With GGA-PBE, we obtain for a (100)-oriented orthorhombic AgCu$_2$Sn surface (Pmn2$_1$) (8.9 Å film) a D(E) averaged from about 0.2 eV below to about 0.2 eV above E$_F$ of 0.286 states/eV per atom. Calculations on a freestanding sheet of rhombohedral GeSb$_2$Se$_2$Te$_2$ (R3m) (2 layers) with rev-vdW-DF2 (remark: doubtful) yield an EA of 4.75 eV. With GGA-PBE, we obtain for rhombohedral Mg$_2$O$_5$Zn$_3$ (R3m) a bulk modulus B$_0$ of 123 GPa. Calculations on the (11-20) surface of LiCuPb (P63/mmc) (9.3 Å film) with GGA-PBE yield a D(E) averaged from about 0.2 eV below to about 0.2 eV above E$_F$ of 0.474 states/eV per atom. With PBE+D3(BJ), we obtain for a freestanding sheet of rhombohedral BiSbSeTe$_2$ (R3m) (3 layers) (remark: doubtful) an EA of 4.44 eV. Calculations on a (11-20)-oriented L11 CuNi surface (R-3m) (8.6 Å film) with GGA-PBEsol yield a D(E) averaged from about 0.2 eV below to about 0.2 eV above E$_F$ of 1.102 states/eV per atom and a maximum spin magnetic moment on a single atom of 0.374 μB. With MACE-MPA-0 (machine-learned potential), we obtain for monoclinic Ge$_3$N$_8$Sn$_3$ (Pm) a bulk modulus B$_0$ of 146 GPa. With GGA-PBEsol, we obtain for the (11-20) surface of Ti2CO (R-3m) (4.5 Å film) a vacuum work function of 3.46 eV. Calculations on bismuth replacing copper in a sheet of CuO (12.5% Bi) with GGA-PBEsol (remark: doubtful) yield a vacuum work function of 4.89 eV. Calculations on a (11-20)-oriented trigonal Ge$_2$Si$_3$Sn surface (P3m1) (6.0 Å film, hydrogen-capped) with LDA yield an ionization energy of 4.80 eV. With PET-OMAD-S+D3(BJ) (machine-learned potential), we obtain for Bi5Sb3Te3Se3 (Cm) a VRH shear modulus G of 17.64 GPa, a Young's modulus E in the Hill approximation of 47.30 GPa, a maximum phonon frequency at Γ (simulation cell) of 161.9 cm⁻¹ and a mixing energy relative to Bi$_8$Te$_3$Se$_3$ and Sb$_8$Te$_3$Se$_3$ in the C2/m structure of 13.22 meV/atom. With GGA-PBEsol, we obtain for a neutral Si vacancy in Ge3Si3N8 (R-3m) (28-atom cell) (remark: doubtful: the moment doesn't fit the electron count, so bands are partly filled on this k-mesh) a total magnetization of the cell of 1.244 μB and a maximum spin magnetic moment on a single atom of 0.100 μB. With SevenNet-l3i5 (machine-learned potential), we obtain for monoclinic Cs$_2$KRbS$_6$ (Cm) a VRH shear modulus G of 5.12 GPa, a Young's modulus E in the Hill approximation of 13.27 GPa, a maximum phonon frequency at Γ (simulation cell) of 422.5 cm⁻¹, a mixing energy relative to CsRbS$_3$ and CsKS$_3$ in the Cmc21 structure of 0.595 meV/atom, a ν$_H$ of 0.297 and a longitudinal sound speed in the polycrystalline material of 2.477 km s⁻¹. With PBEsol+D3(BJ), we obtain for a freestanding sheet of monoclinic GeP (C2/m) (1 layer) an EA of 4.02 eV. With GGA-PBEsol, we obtain for TiMoN2 (Pmm2) a D(E) averaged from about 0.4 eV below to about 0.4 eV above E$_F$ of 0.140 states/eV per atom. When MgO3Si (phase not stated) is measured, the formation enthalpy is -370.2 kcal/mol (298 K). Calculations on monoclinic MgO$_3$Si (C2/m) with GGA-PBEsol yield an E$_f$ of -2.88 eV/atom. With HSE, we obtain for a (001)-oriented tetragonal CuInNa$_2$P$_2$ surface (P-4m2) (14.2 Å film) an EA of 1.76 eV. Calculations on a neutral silicon vacancy in sinoite (N$_2$OSi$_2$) (30-atom cell, from the pure elements) with r²SCAN+D4 (remark: doubtful: it includes the strain energy of another functional's geometry) yield a formation energy of 13.14 eV. Calculations on a (11-20)-oriented trigonal AsIn$_2$N surface (P3m1) (7.7 Å film) with r²SCAN yield an ionization energy of 5.11 eV. When K2Sn2O3 (R-3m) is measured, the volume is 21.28 Å³/atom (diffraction). With GGA-PBEsol, we obtain for rhombohedral K2Sn2O3 (R-3m) a mean atomic volume of 21.1 Å³/atom. Calculations on a (100)-oriented orthorhombic BaHfTe$_3$ surface (Pnma) (12.0 Å film) with PET-OMat-S (machine-learned potential) yield a γ$_{surf}$ of 0.30 J/m². Calculations on D022 Al$_3$Nb with GGA-PBE yield a D(E) averaged from about 0.4 eV below to about 0.4 eV above E$_F$ of 0.152 states/eV per atom. Calculations on a neutral tantalum vacancy in trigonal MoSSe$_3$Ta (P3m1) (24-atom cell) with r²SCAN+rVV10 yield a D(E) averaged from about 0.4 eV below to about 0.4 eV above E$_F$ of 0.234 states/eV per atom. With GGA-PBEsol, we obtain for a neutral Sc-on-In antisite in YSc2InN4 (I-4m2) (32-atom cell) a mean radial displacement of the defect's first coordination shell (positive outward) of -0.069 Å and a max. displacement of host atoms of 0.073 Å. Calculations on a film, in (10-10) orientation, of CTa$_2$ (about 8 Å thick, with Nb for the outermost Ta) with GGA-PBE yield an average nearest-neighbour interatomic distance of 2.152 Å, a thickness t measured between outermost atomic centres of 6.750 Å and a distance from a substituted site to the nearest host atom in the film of 2.102 Å. With PBE+D3, we obtain for a (100)-oriented tetragonal Br$_3$CsPb surface (I4/mcm) (4.1 Å film) (remark: doubtful: it includes the strain energy of another functional's geometry) a γ$_{surf}$ of 0.30 J/m². With LDA, we obtain for monoclinic CGe$_{10}$SiSn$_4$ (Pm) (remark: doubtful: it includes the strain energy of another functional's geometry) an E$_f$ of 0.24 eV/atom. Calculations on a neutral interstitial nitrogen atom in monoclinic AuSn$_4$ (C2/c) (30-atom cell) with r²SCAN+SOC yield a D(E) averaged from about 0.4 eV below to about 0.4 eV above E$_F$ of 0.363 states/eV per atom. Calculations on a freestanding sheet of monoclinic Ga$_3$In$_3$Se$_4$Te$_2$ (Cm) (2 layers) with PBE+D3(BJ) (remark: doubtful) yield an EA of 4.31 eV. As measured, Sn (phase not stated) has a work function of 4.42 eV (polycrystal, less well substantiated, contact potential difference). Calculations on a (101)-oriented body-centered tetragonal Sn surface (I4/mmm) (11.0 Å film) with PBE+SOC yield a vacuum work function of 3.88 eV. With rVV10, we obtain for monoclinic GeSSeSn (Pm) a mean atomic volume of 25.7 Å³/atom. With GGA-PBEsol, we obtain for a (001)-oriented monoclinic Ge$_3$NbSi$_3$Ta$_2$ surface (C2) (20.0 Å film) a theoretical band-gap energy of 0.00 eV.